| crystal | symmetry | method | remark | result | expt. |
|---|---|---|---|---|---|
| Mg2SiGeO6 | R3 | PET-OMAD-S (machine-learned potential) | - | VRH shear modulus G 107.6 GPa; VRH Young's modulus 270.1 GPa; highest Γ-point phonon frequency of the simulation cell 726.1 1/cm; Poisson's ratio (Voigt–Reuss–Hill average) 0.255; longitudinal wave velocity of the polycrystalline aggregate 8.651 km/s; polycrystalline transverse sound velocity 4.959 km/s | - |
| KVCl6 | R-3 | PBEsol | - | VRH shear modulus G 4.85 GPa; VRH Young's modulus 12.79 GPa; C11 15.25 GPa; C12 7.53 GPa; C13 9.59 GPa | - |
| HfZrSnSe6 | P312 | PET-OMat-S+D3(BJ) (machine-learned potential) | - | VRH shear modulus G 21.79 GPa; VRH Young's modulus 54.96 GPa; C11 97.89 GPa; C12 34.77 GPa; C13 15.58 GPa; C33 47.02 GPa | - |
| Ag2BiGaO4 | P-3m1 | MACE-MPA-0 (machine-learned potential) | - | VRH shear modulus G 22.61 GPa; VRH Young's modulus 62.91 GPa; C11 109.6 GPa; C12 76.90 GPa; C13 68.68 GPa; C33 272.8 GPa | - |
| In3B2As5 | R3m | PBEsol | - | VRH shear modulus G 32.11 GPa; VRH Young's modulus 83.38 GPa; C11 102.2 GPa; C12 44.03 GPa; C13 42.55 GPa; C33 172.8 GPa | - |
| Sc5In | P-62m | PET-OMat-S (machine-learned potential) | - | VRH shear modulus G 25.08 GPa; VRH Young's modulus 65.39 GPa; C11 80.54 GPa; C12 43.25 GPa; C13 38.74 GPa; C33 98.32 GPa | - |
| Zr3W2AlC2 | P3m1 | SevenNet-0 (machine-learned potential) | - | VRH shear modulus G 50.42 GPa; VRH Young's modulus 137.1 GPa; C11 226.9 GPa; C12 118.7 GPa; C13 136.2 GPa; C33 236.4 GPa | - |
| LiSrRhF6 | P312 | PBEsol | - | VRH shear modulus G 23.08 GPa; VRH Young's modulus 61.38 GPa; C11 84.09 GPa; C12 43.62 GPa; C13 50.26 GPa | - |
| SnGe5N8 | F-43m | PET-MAD-S 1.6 (machine-learned potential) | - | VRH shear modulus G 141.1 GPa; VRH Young's modulus 349.3 GPa; C11 332.9 GPa; C12 166.1 GPa; C44 200.8 GPa; Poisson's ratio (Voigt–Reuss–Hill average) 0.237 | - |
| Zn2HgSe2Te | Cm | PET-MAD-S 1.6 (machine-learned potential) | - | VRH shear modulus G 21.36 GPa; VRH Young's modulus 56.09 GPa; Poisson's ratio (Voigt–Reuss–Hill average) 0.313; longitudinal wave velocity of the polycrystalline aggregate 3.500 km/s; polycrystalline transverse sound velocity 1.828 km/s; θD from elastic constants 203.7 K | - |
| HfGeO4 | I-4m2 | SevenNet-0 (machine-learned potential) | - | VRH shear modulus G 53.80 GPa; VRH Young's modulus 145.9 GPa; C11 271.2 GPa; C12 106.6 GPa; C13 136.3 GPa; C33 220.0 GPa | - |
| thortveitite-type yttrium pyrosilicate | - | PET-OMAD-S (machine-learned potential) | - | VRH shear modulus G 59.31 GPa; VRH Young's modulus 156.0 GPa; Poisson's ratio (Voigt–Reuss–Hill average) 0.315; longitudinal wave velocity of the polycrystalline aggregate 7.380 km/s; polycrystalline transverse sound velocity 3.835 km/s; θD from elastic constants 544.1 K | shear modulus = 65 GPa, Young's modulus = 170 GPa, Poisson's ratio = 0.32 |
| Li2Ga2STe3 | C2 | MACE-MPA-0 (machine-learned potential) | - | VRH shear modulus G 12.70 GPa; VRH Young's modulus 33.14 GPa; Poisson's ratio (Voigt–Reuss–Hill average) 0.304; longitudinal wave velocity of the polycrystalline aggregate 3.259 km/s; polycrystalline transverse sound velocity 1.729 km/s; θD from elastic constants 190.0 K | - |
| Ga4AlP2N2Sb | Imm2 | PET-MAD-S 1.6 (machine-learned potential) | - | VRH shear modulus G 56.20 GPa; VRH Young's modulus 141.6 GPa; highest Γ-point phonon frequency of the simulation cell 638.0 1/cm; Poisson's ratio (Voigt–Reuss–Hill average) 0.260; longitudinal wave velocity of the polycrystalline aggregate 5.898 km/s; polycrystalline transverse sound velocity 3.361 km/s | - |
| HfTiRh6 | P4/mmm | PET-OMat-S (machine-learned potential) | - | VRH shear modulus G 114.2 GPa; VRH Young's modulus 292.0 GPa; C11 393.4 GPa; C12 95.70 GPa; C13 169.1 GPa; C33 320.6 GPa | - |
| Hg5SSe4 | I-4m2 | PBEsol | - | VRH shear modulus G 14.35 GPa; VRH Young's modulus 39.48 GPa; C11 78.94 GPa; C12 33.53 GPa; C13 47.77 GPa; C33 61.59 GPa | - |
| Ga6AlSb7 | R3m | PET-MAD-S 1.6 (machine-learned potential) | - | VRH shear modulus G 27.72 GPa; VRH Young's modulus 70.01 GPa; C11 92.20 GPa; C12 30.85 GPa; C13 24.60 GPa; C33 98.22 GPa | - |
| LuAlTa2O8 | Cmmm | MACE-MPA-0 (machine-learned potential) | - | VRH shear modulus G 91.38 GPa; VRH Young's modulus 235.7 GPa; Poisson's ratio (Voigt–Reuss–Hill average) 0.290; longitudinal wave velocity of the polycrystalline aggregate 6.162 km/s; polycrystalline transverse sound velocity 3.353 km/s; θD from elastic constants 489.4 K | - |
| Be2Mg2SeTe3 | R3m | PET-OMat-S (machine-learned potential) | - | VRH shear modulus G 18.19 GPa; VRH Young's modulus 48.01 GPa; C11 74.61 GPa; C12 26.88 GPa; C13 25.57 GPa; C33 96.04 GPa | - |
| NiPt5Co2 | I4/mmm | PET-OMat-S (machine-learned potential) | - | VRH shear modulus G 90.15 GPa; VRH Young's modulus 235.7 GPa; highest Γ-point phonon frequency of the simulation cell 222.5 1/cm; alloy formation enthalpy from the Pm-3m parent compounds Ni3Co and Pt3Co -18.52 meV atom⁻¹; Poisson's ratio (Voigt–Reuss–Hill average) 0.307; longitudinal wave velocity of the polycrystalline aggregate 4.365 km/s | - |
| YRhInAl4 | P4/mmm | SevenNet-l3i5 (machine-learned potential) | - | VRH shear modulus G 38.78 GPa; VRH Young's modulus 102.3 GPa; C11 158.1 GPa; C12 55.69 GPa; C13 69.13 GPa; C33 145.9 GPa | - |
| Mn2Sn | I4/mmm | r²SCAN | doubtful | VRH shear modulus G 27.28 GPa; VRH Young's modulus 73.56 GPa; C11 104.8 GPa; C12 98.16 GPa; C13 68.42 GPa; C33 80.70 GPa | - |
| YZr3 | Pmm2 | MACE-MPA-0 (machine-learned potential) | - | VRH shear modulus G 37.02 GPa; VRH Young's modulus 96.08 GPa; Poisson's ratio (Voigt–Reuss–Hill average) 0.298; longitudinal wave velocity of the polycrystalline aggregate 4.612 km/s; polycrystalline transverse sound velocity 2.476 km/s; θD from elastic constants 281.8 K | - |
| Sc2MnNiAu8 | I4/mmm | PET-OMat-S (machine-learned potential) | - | VRH shear modulus G 26.38 GPa; VRH Young's modulus 73.79 GPa; C11 196.8 GPa; C12 47.01 GPa; C13 107.5 GPa; C33 183.5 GPa | - |